TiO2 (Pnma): calculated and measured properties

### Volume
| source | value | notes |
|---|---|---|
| PET-OMat-S+D3(BJ) (machine-learned potential) | 9.812 Å³/atom | calculated |
| GGA-PBEsol | 9.606 Å³/atom | calculated |
| r²SCAN | 9.75 Å³/atom | calculated |
| r²SCAN+D3(BJ)-ATM | 9.672 Å³/atom | calculated |
| lab | 11.43 Å³/atom | diffraction |

### Density
| source | value | notes |
|---|---|---|
| r²SCAN | 4.53 g/cm³ | calculated |
| lab | 3.87 g/cm³ | TiO2-R (ramsdellite) |